Calculated properties

TPSS run on CdMgSn2Pb2Se6 (C2, No. 5) (remark: doubtful: it includes the strain energy of another functional's geometry) finished: E_f = -0.65 eV per atom
DFT (LDA) run on InAlTe3 (indium aluminum telluride) (P2_1/c, No. 14), (010) facet, 12.2 Å film finished: electron affinity = 4.87 eV
r2SCAN+D3(BJ) run on β-InSe (P63/mmc), Cd substituting for Se, 1 in 16 finished: lattice parameter a = 4.035 Å, c = 16.77 Å, average distance from the impurity site to the 3 nearest atoms = 2.903 Å, per-atom volume change ΔV/V0 = -0.877 %
DFT-r2SCAN run on Sc5GaN6 (C2/m), (010) surface, 14.1 Å film finished: γ_surf = 2.83 J/m2
DFT (LDA) run on AlSCl (P3m1, No. 156), freestanding sheet, 1 layer finished: cleavage energy = 0.17 J/m2
PET-OMat-S (machine-learned potential) run on CrMo3B4 (chromium molybdenum boride) (Cm, No. 8) finished: E_f = -0.48 eV per atom
DFT-r2SCAN run on CsCrVCl6 (cesium chromium vanadium chloride) (P312, No. 149), Li_i (q = 0) defect, 27-atom cell finished: net spin magnetisation per cell = 19 Bohr magnetons, largest single-site spin moment (m_max) = 3.209 Bohr magnetons
DFT-r2SCAN run on ZrSi2 (zirconium disilicide) (P2_1/m, No. 11) finished: average volume per atom = 16.8 Å³ per atom [experiment: ZrSi2 (Cmcm): volume = 16.79 Å³/atom (diffraction)]
DFT-PBEsol run on Hf6Zn7 (R-3m), (10-11) surface, 4.4 Å film finished: WF = 3.68 eV
DFT-r2SCAN run on RuCo2Cu2Al5 intermetallic (Amm2, No. 38) finished: longitudinal wave speed cL in a polycrystal = 6.658 km/s, speed of sound (shear waves, polycrystal) = 3.824 km/s, ΘD (elastic) = 545.5 K
r2SCAN+D3(BJ)-ATM+SOC run on Cu2YSb2S2O4 (I4/mmm, No. 139), Sb_Cu (q = 0) defect, 44-atom cell, from the pure elements (remark: doubtful: it includes the strain energy of another functional's geometry) finished: E_form = 1.70 eV
HSE12 run on Cd5HgSe4Te2 (Cm), neutral Se vacancy (site 1 of 4), 36-atom cell finished: theoretical largest spacing between adjacent energy levels near the Fermi level = 1.792 eV, theoretical highest occupied to lowest unoccupied eigenvalue gap = 1.792 eV
DFT-r2SCAN run on CaMg2Hf9N3 (calcium magnesium hafnium nitride) (P-3m1, No. 164) finished: D_calc = 10.60 g/cm^3, mean distance to the closest neighbouring atom = 2.426 Å, lattice parameter a = 6.348 Å, c = 7.794 Å, mean interatomic distance between magnesium and its 12 nearest neighbouring atoms = 3.166 Å, mean interatomic distance between calcium and its 12 nearest neighbouring atoms = 3.198 Å
DFT-PBEsol run on NaMg2AlS4 (sodium magnesium aluminum sulfide) (I-42m, No. 121), (100) facet, 12.0 Å film finished: γ_surf = 0.71 J/m2
DFT-PBEsol run on BaNbRhO6 (barium niobium rhodium oxide) (P312, No. 149), (11-20) facet, 5.3 Å film finished: electron affinity = 5.34 eV
DFT-r2SCAN run on FeBaO6I (P312, No. 149), Ba_i (q = 0) defect, 27-atom cell (remark: not the ground state) finished: net spin magnetisation per cell = 13 Bohr magnetons, largest single-site spin moment (m_max) = 3.901 Bohr magnetons
DFT-HSE06 run on KRhTe2 (potassium rhodium telluride) (R3m, No. 160) (remark: doubtful: it includes the strain energy of another functional's geometry) finished: E_f = -0.83 eV per atom
DFT-PBEsol run on Na2HfI6, sheet finished: electron affinity = 4.10 eV
r2SCAN+rVV10 run on Zn4SSe3 (Cm, No. 8), V_Zn (q = 0) defect (site 2 of 4), 32-atom cell, from the pure elements finished: E_form = 3.81 eV
DFT-PBEsol run on Y5N (yttrium nitride) (R-3m, No. 166) finished: lowest ω_opt(Γ) (< 0 if imaginary) = 33.47 1/cm
DFT-r2SCAN run on HfPtGa intermetallic (P-62c, No. 190), Ta_Hf defect, 1 in 12 finished: lattice parameter a = 7.100 Å, c = 7.051 Å, average distance from the impurity site to the 15 nearest atoms = 3.071 Å, per-atom volume change ΔV/V0 = -0.540 %
r2SCAN+D3(BJ) run on Bi2In2SSeTe4 (Cm, No. 8) finished: mean interatomic distance between indium and its 4 nearest neighbouring atoms = 2.823 Å, mean interatomic distance between bismuth and its 4 nearest neighbouring atoms = 2.974 Å
DFT-HSE06 run on Ba2Nb5O9 (barium niobium oxide) (P4/mmm, No. 123) finished: mean density of states in a window of roughly ±0.4 eV centred on EF = 0.114 states/eV per atom
r2SCAN+rVV10 run on TiSnPtS6 (titanium tin platinum sulfide) (Cm, No. 8), freestanding sheet, 1 layer finished: electron affinity = 5.35 eV